Computed values

With DFT (PBEsol), we obtain for K2As2SnS6 (P-3, no. 147) a lattice constant a of 6.661 Å, a unit-cell edge length c of 7.217 Å, a crystal density of 3.228 g/cm3, an avg. NN distance rNN of 2.466 Å, a minimum first-shell coordination distance d_min of S of 2.279 Å and a largest S–ligand distance in the first coordination shell of 2.563 Å. Measurements on K2As2SnS6 (P-3) find a = 6.717, c = 7.204 Å (293 K, diffraction). Measurements on K2As2SnS6 (phase not stated) find a density of 3.18 g/cm³ (calculated from X-ray cell). Calculations on CaTiO2I2 (P4mm, no. 99) (pressure: 2 GPa) with PBE+D3(BJ) yield a lattice constant a of 3.656 Å, a unit-cell edge length c of 8.807 Å, a crystal density of 5.271 g/cm3, an avg. NN distance rNN of 2.430 Å and an average distance from the Ti site to its 4 nearest neighbors of 1.965 Å. Calculations on Ga4SeS3 (P3m1) (+0.8% biaxial strain in the (0001) plane) with PBE+D3(BJ) yield a lattice constant a of 3.678 Å, a unit-cell edge length c of 15.51 Å, a crystal density of 4.149 g/cm3, an avg. NN distance rNN of 2.395 Å, a minimum first-shell coordination distance d_min of Ga of 2.374 Å and a largest Ga–ligand distance in the first coordination shell of 2.457 Å. Calculations on InAlN2 (R3m, no. 160) with DFT (PBE) yield a lattice constant a of 3.330 Å, a unit-cell edge length c of 16.55 Å, a crystal density of 5.322 g/cm3 and an avg. NN distance rNN of 1.965 Å. Calculations on BaFe2HfO6 (R-3c) with PBE+U yield a lattice constant a of 5.348 Å and a unit-cell edge length c of 37.72 Å. Calculations on wurtzite ZnO (P63mc) with DFT (PBEsol) yield a lattice constant a of 3.231 Å, a unit-cell edge length c of 5.216 Å, a crystal density of 5.730 g/cm3, an avg. NN distance rNN of 1.970 Å, a minimum first-shell coordination distance d_min of O of 1.970 Å and a largest O–ligand distance in the first coordination shell of 1.977 Å. In the lab, it shows a = 3.249, c = 5.206 Å and a density of 5.68 g/cm³ (zincite, from specific gravity). Calculations on LuCr6Ga6 (P6/mmm) with DFT (PBE) yield a lattice constant a of 5.042 Å and a unit-cell edge length c of 8.675 Å. Calculations on Mn2Ni4InSb (R-3m, no. 166) ((0001) plane strained biaxially by -0.5%) with DFT (PBE) yield a lattice constant a of 4.267 Å, a unit-cell edge length c of 21.08 Å, a crystal density of 8.710 g/cm3, an avg. NN distance rNN of 2.588 Å, a minimum first-shell coordination distance d_min of Mn of 2.576 Å and a largest Mn–ligand distance in the first coordination shell of 3.063 Å. With PBE+D3(BJ), we obtain for tsumoite (BiTe) a lattice constant a of 4.425 Å, a unit-cell edge length c of 23.82 Å, a crystal density of 8.301 g/cm3, an avg. NN distance rNN of 3.102 Å, a minimum first-shell coordination distance d_min of Te of 3.074 Å and a largest Te–ligand distance in the first coordination shell of 3.251 Å. As measured, it has a = 4.423, c = 24.002 Å (diffraction) and a density of 8.23 g/cm³ (tsumoite, calculated from X-ray cell). Calculations on Ge5SiN8 (Pm) (+2% uniaxial strain along [001]) with DFT (PBE) yield a lattice constant a of 8.020 Å, a unit-cell edge length b of 3.072 Å, a unit-cell edge length c of 8.211 Å, a crystal density of 4.802 g/cm3, an avg. NN distance rNN of 1.824 Å and a minimum first-shell coordination distance d_min of Ge of 1.835 Å. With DFT (PBEsol), we obtain for Ca2In (Pnma, no. 62) a lattice constant a of 7.084 Å, a unit-cell edge length b of 5.311 Å, a unit-cell edge length c of 9.828 Å, a crystal density of 3.502 g/cm3, an avg. NN distance rNN of 3.243 Å and a minimum first-shell coordination distance d_min of Ca of 3.192 Å. Experiment gives Ca2In (Pnma) a = 7.275, b = 5.371, c = 9.99 Å (diffraction, on the paper's own axes). Calculations on Pd4Se3S5 (R3, no. 146) ((0001) plane strained biaxially by -0.8%) with DFT (r2SCAN) yield a lattice constant a of 8.506 Å, a unit-cell edge length c of 10.52 Å, a crystal density of 6.221 g/cm3, an avg. NN distance rNN of 2.274 Å, a minimum first-shell coordination distance d_min of Se of 2.208 Å and a largest Se–ligand distance in the first coordination shell of 2.208 Å. With DFT (PBE), we obtain for a sheet of PbSnO2 (+2% uniaxial strain in its plane, at right angles to a shortest lattice vector) a lattice constant a of 4.086 Å, a unit-cell edge length b of 7.545 Å, an avg. NN distance rNN of 2.232 Å, a separation of the outermost nuclei along the surface normal of 2.462 Å, a minimum first-shell coordination distance d_min of Sn of 2.189 Å and a largest Sn–ligand distance in the first coordination shell of 2.284 Å. With DFT (PBE), we obtain for SnO2 (P6222, no. 180) (pressure: 6 GPa) a lattice constant a of 5.262 Å, a crystal density of 4.284 g/cm3, an avg. NN distance rNN of 1.936 Å and an average distance from the Sn site to its 4 nearest neighbors of 1.936 Å. Experiment gives SnO2 (cassiterite, P42/mnm) at ambient pressure a density of 6.99 g/cm³ (pure material). With DFT (PBEsol), we obtain for Co2IrPd2Si5 (P4mm, no. 99) (pressure: 9 GPa) a lattice constant a of 2.810 Å, a unit-cell edge length c of 14.99 Å, a crystal density of 9.306 g/cm3, an avg. NN distance rNN of 2.440 Å, a minimum first-shell coordination distance d_min of Pd of 2.567 Å and a largest Pd–ligand distance in the first coordination shell of 3.026 Å. Calculations on GaAlBAs3 (P3m1, no. 156) ((0001) plane strained biaxially by -0.8%) with DFT (PBE) yield a lattice constant a of 3.809 Å, a unit-cell edge length c of 9.586 Å, a crystal density of 4.581 g/cm3, an avg. NN distance rNN of 2.278 Å, a minimum first-shell coordination distance d_min of Al of 2.399 Å and a largest Al–ligand distance in the first coordination shell of 2.457 Å. Calculations on SrTiO3 (R3m, no. 160) with DFT (PBE) yield a lattice constant a of 5.576 Å, a unit-cell edge length c of 6.857 Å, a crystal density of 4.951 g/cm3 and an avg. NN distance rNN of 2.050 Å. In experiments on SrTiO3 (isometric, Pm-3m), the density is 5.13 g/cm³ (single crystal). Calculations on Pt4S3Se4Te (Pm, no. 6) ((001) plane strained biaxially by -1%) with rev-vdW-DF2 yield a lattice constant a of 7.268 Å, a unit-cell edge length b of 3.644 Å, a unit-cell edge length c of 9.645 Å, a crystal density of 8.584 g/cm3, an avg. NN distance rNN of 2.388 Å and a minimum first-shell coordination distance d_min of Te of 2.591 Å. With DFT (PBE), we obtain for InTaO4 (Cmmm, no. 65) ((100) plane strained biaxially by -2%) a lattice constant a of 6.887 Å, a unit-cell edge length b of 6.955 Å, a unit-cell edge length c of 3.102 Å, a crystal density of 8.040 g/cm3, an avg. NN distance rNN of 2.013 Å and a minimum first-shell coordination distance d_min of In of 2.136 Å. Calculations on Pb2TiSnO6 (Pmm2, no. 25) with DFT (PBEsol) yield a lattice constant a of 3.998 Å, a unit-cell edge length b of 7.935 Å, a unit-cell edge length c of 4.145 Å, a crystal density of 8.548 g/cm3 and an avg. NN distance rNN of 2.048 Å. Calculations on CsBa2Co2F9 (R3m, no. 160) with PBE+U yield a lattice constant a of 5.993 Å and a unit-cell edge length c of 21.34 Å. With DFT (PBEsol), we obtain for InAl4P5 (R3m, no. 160) (ε_[0001] = -0.5%, uniaxial) a lattice constant a of 3.929 Å, a unit-cell edge length c of 47.87 Å, a crystal density of 2.940 g/cm3, an avg. NN distance rNN of 2.374 Å, a minimum first-shell coordination distance d_min of In of 2.473 Å and a largest In–ligand distance in the first coordination shell of 2.532 Å. With DFT (PBE), we obtain for CuZnS2 (P-4m2, no. 115) a lattice constant a of 3.738 Å, a unit-cell edge length c of 5.446 Å, a crystal density of 4.212 g/cm3 and an avg. NN distance rNN of 2.301 Å. Calculations on Ge3Sn (R3m, no. 160) with DFT (PBE) yield a lattice constant a of 4.237 Å, a unit-cell edge length c of 20.80 Å, a crystal density of 5.184 g/cm3, an avg. NN distance rNN of 2.548 Å, a minimum first-shell coordination distance d_min of Ge of 2.495 Å and a largest Ge–ligand distance in the first coordination shell of 2.687 Å.